Crystal & Symmetry & System & expt. & Method & Remark & V/N [Å³ per atom] \\
\hline
ZnSrBa & F$\bar{4}$3m, no. 216 & - & - & PET-MAD-S 1.6 (machine-learned potential) & - & 42 \\
TiSe$_{2}$ & P2$_{1}$/m, no. 11 & - & TiSe2 (P-3m1): volume = 21.60 Å³/atom (diffraction) & hybrid DFT (HSE06) & doubtful: it relaxed to a cell whose proportions differ from the given one's by over 8% & 25 \\
Al$_{2}$InZr & I$\bar{4}$m2, no. 119 & - & - & MS1 & - & 19 \\
Ge4CuSSe4 & R3m & - & - & hybrid DFT (HSE06) & - & 23 \\
VGa & Cmcm & +0.75% biaxial strain in the (001) plane & - & DFT-LDA & - & 14 \\
SnCdAg$_{2}$STe$_{3}$ & Cm, no. 8 & -3% strain applied along the [010] axis & - & vdW-DF2 & - & 35 \\
NbAlSn$_{2}$O$_{6}$ & Pmm2, no. 25 & - & - & hybrid DFT (HSE06) & - & 13 \\
Ba$_{3}$P$_{2}$ & P$\bar{3}$m1, no. 164 & - & - & rev-vdW-DF2 & - & 37 \\
MoMg$_{3}$P$_{4}$ & Pmn2$_{1}$, no. 31 & -1% strain applied along the [100] axis & - & DFT (r2SCAN) & - & 24 \\
SnSiGe2 & P-4m2 & - & - & DFT (PBEsol) & - & 25 \\
W$_{3}$Mo & P2/m, no. 10 & - & - & EAM (force field) & - & 16 \\
CsNa2ScP2O8 & No. 164 & - & - & SevenNet-l3i5 (machine-learned potential) & - & 14 \\
8H-ZnS & P6$_{3}$mc, no. 186 & -2.4% equibiaxial strain in (10$\bar{1}$0) & unstrained ZnS (8-layer polytype, P63mc): volume = 19.71 Å³/atom (diffraction) & r²SCAN+D3(BJ) & - & 19 \\
Zn$_{2}$AgCu$_{3}$Y & Fmm2, no. 42 & - & - & r²SCAN+rVV10 & - & 15 \\
LaCaTeSe & R3m, no. 160 & - & - & PET-OMat-S (machine-learned potential) & - & 30 \\
CdSe & R3m, no. 160 & -1% strain applied along the [1$\bar{1}$00] axis & unstrained CdSe (P63mc): volume = 28.05 Å³/atom (diffraction) & DFT (PBEsol) & - & 28 \\